DFT results

Compound, Space group, System, Functional, Result, expt.
Ti3Co3Ge2Si, P-62m, "-3% uniaxial strain along [11-20], other dimensions held", PBEsol, avg. NN distance rNN 2.393 Å; minimum first-shell coordination distance d_min of Co 2.307 Å; longest Co–X distance (X = first-shell neighbor) 2.901 Å, -
2H-NbS₂, -, -, r2SCAN+D3(BJ), avg. NN distance rNN 2.470 Å; unit-cell edge length a 3.331 Å; d_min(Nb–any atom) 2.470 Å, "a = 3.33, c = 11.95 Å (X-ray diffraction)"
Pd₃Ag₂Bi, Cmmm, on the lattice of Pd3Ag2Sn, r²SCAN, avg. NN distance rNN 2.753 Å; average nearest-neighbor distance at the 12-coordinate Bi site 2.887 Å, -
V₂Cr₃Ru, R3̄m, on the lattice of Ta2Cr3Ru, r²SCAN, avg. NN distance rNN 2.572 Å; average nearest-neighbor distance at the 16-coordinate V site 2.918 Å, -